compound	symmetry	system	theory	formation energy [eV/atom]	experimental value
Li4AgAuSb2	P-4m2	2 + 2 superlattice	PET-MAD-S 1.6 (machine-learned potential)	-0.5	-
Ag4Pb2Se3S3	#8	1 + 1 superlattice	MACE-MPA-0 (machine-learned potential)	-0.1	-
orthorhombic platinum silicide	-	-	HSE	-0.8	formation enthalpy -120 kJ/mol, or -0.62 eV/atom (298.15 K)
Ag-Cu-In compound AgCuIn2	#187	-	r²SCAN	0.1	-